Calculated properties

With GGA-PBEsol, we obtain for the (11-20) surface of RuCo2Ni [R3m] (6.3 Å film) a work function φ of 4.61 eV.

Calculations on Fr3Ag3Sb2 [R-3m, #166] with GGA-PBEsol yield a bulk modulus B0 of 18 GPa.

Calculations on Ti3Cr5 [Im-3m, #229] with optB88-vdW (remark: doubtful: it includes the strain energy of another functional's geometry) yield a heat of formation of 0.09 eV/atom.

With r²SCAN, we obtain for Mo(Mn) in MnIr3 [P-6m2, #187] (1/9 substitution) a substitution energy of -0.79 eV.

Calculations on Ba3W2O9 [R-3c, #167] with r²SCAN yield a unit cell dimension a of 10.16 Å and a unit cell dimension c of 13.99 Å. In the lab, Ba3W2O9 (R-3c) shows a = 10.14, c = 13.973 Å (Cs3Tl2Cl9 type, neutron powder diffraction).

Calculations on V(Sb)^0 in Sr2ZnNSb [P2_1/m, #11] (30-atom supercell, referenced to the pure elements) with TM (remark: doubtful: it includes the strain energy of another functional's geometry) yield an E_f of 3.42 eV.

Calculations on the (100) surface of HfZrMo [I4mm] (8.4 Å film) with r²SCAN yield a mean NN distance of 2.743 Å, a slab thickness between the outermost nuclei of 6.622 Å and a smallest interatomic separation of 2.657 Å.

Calculations on the Hf4RhCu(101) surface [P4/mmm, #123] (thickness t = 12.2 Å) with BEEF-vdW yield a work function φ of 3.40 eV.

With MACE-MPA-0 (machine-learned potential), we obtain for Sb substituting for Mg in RbMgCl3 [Pm-3m] (1 in 7) a substitution energy of 4.32 eV.

With GGA-PBEsol, we obtain for the (110) surface of Zr2NbBi [P4/mmm] (7.8 Å film) an average DOS within approximately ±0.2 eV of the Fermi level of 1.135 states/eV per atom.

Calculations on Mg4ZnCdO6 [C2, #5] with GAM yield an orientationally averaged effective hole mass (harmonic average) of 1.027 m_0 and a highest Gamma-point phonon wavenumber of the calculated cell of 538.2 cm⁻¹.

Calculations on Ti6O2N [P4_2/mnm, #136] with HSE yield a heat of formation of -1.71 eV/atom.

Calculations on a 2D form of NiSeS [R-3m, #166] (1 ML) with MACE-MPA-0 (machine-learned potential) (remark: doubtful: it includes the strain energy of another functional's geometry) yield a heat of formation of -0.21 eV/atom.

With r²SCAN+D3(BJ), we obtain for a 2D form of HfS2 [R-3m, #166] (2-layer stack) a me* of 0.44 m_0.

Calculations on the ScIn3GaN5(100) surface [Imm2, #44] (thickness t = 6.9 Å) with HSE (remark: doubtful: the cells may differ in a second way, such as a distortion that only some of them made, so their differences needn't come from the stated change) yield a calculated Eg^dir of 1.614 eV.

With HSE, we obtain for the (11-20) surface of Y3C [R-3m] (8.9 Å film) a calculated energy gap of 0.00 eV.

Calculations on H(i)^0 in Mg2CdZn2O5 [R-3m, #166] (40 atoms/cell) with HSE yield a calculated largest energy gap near the Fermi level of 2.762 eV and a calculated energy separation between the highest filled and lowest empty states of 0.000 eV.

With r²SCAN, we obtain for Ca6CuPd2Au3 [Cmmm, #65] a bulk modulus B0 of 54 GPa.

Calculations on Cs4TeSSe4 [Cm] with MACE-MPA-0 (machine-learned potential) yield a Debye temperature derived from elastic moduli of 115.4 K.

Calculations on BiSbSSe2 [Cm, #8] with GLLB-SC yield a calculated energy gap of 0.88 eV.

Calculations on the (101) surface of Ru2PtAl3 [P4/mmm] (5.7 Å film) with GGA-PBEsol yield a work function φ of 4.07 eV.

Calculations on Mn2Rh3Sb [P-3m1] with SevenNet-0 (machine-learned potential) yield a cell volume per atom of 15.3 A^3/atom.

Calculations on MgAgSn [F-43m, #216] with r²SCAN+SOC (remark: doubtful: it includes the strain energy of another functional's geometry) yield a heat of formation of -0.16 eV/atom.

Calculations on V(Cu)^0 in Ca5Cu2Cd [I4/mcm, #140] (32-atom supercell, referenced to the pure elements) with r²SCAN yield an E_f of 0.64 eV.

With MGGAC, we obtain for the In2PAs(110) surface [Pmn2_1, #31] (thickness t = 8.2 Å) a valence band maximum below the vacuum level of 5.33 eV.

With HSE, we obtain for Si(Ge) in In2SnGeTe4 [P2/m, #10] (1/4 substitution) an average DOS within approximately ±0.4 eV of the Fermi level of 0.347 states/eV per atom.

With r²SCAN, we obtain for Zn(Ga) in GaAl2B2N5 [Imm2, #44] (1/5 substitution) a unit cell dimension a of 2.851 Å, a b-axis lattice constant of 14.26 Å, a unit cell dimension c of 4.240 Å, an average bond length at the dopant site (4 nearest neighbors) of 1.975 Å and a ΔV_atom/V_atom of -0.075 %.

With r²SCAN, we obtain for the 3R-CuAlO2(11-20) surface (thickness t = 7.1 Å) a calculated energy gap of 1.83 eV.

Calculations on Ca4PbTe5 [I4/mmm, #139] with PET-MAD-S 1.6 (machine-learned potential) yield an isotropic shear modulus μ (Hill approximation) of 25.18 GPa, an E_Hill of 62.60 GPa, an elastic stiffness coefficient c11 of 73.34 GPa, an elastic stiffness coefficient c12 of 35.18 GPa, an elastic stiffness coefficient c13 of 14.08 GPa and an elastic stiffness coefficient c33 of 92.19 GPa.

With HSE, we obtain for a neutral Cu-on-Ti antisite in TiPtAuCu [I-4m2] (32-atom cell, from the pure elements) (remark: doubtful: it includes the strain energy of another functional's geometry) an E_f of 1.12 eV.

Calculations on CaMoO4 [P4/nbm] with r²SCAN yield a heat of formation of -2.75 eV/atom. Experimentally, CaMoO4 (I41/a) has a formation enthalpy of -1545 kJ/mol (298.15 K, solution calorimetry and solubility).

Calculations on V(B)^0 in HgB2SnO6 [R-3, #148] (40-atom supercell, referenced to the pure elements) with GGA-PBEsol yield an E_f of 10.46 eV.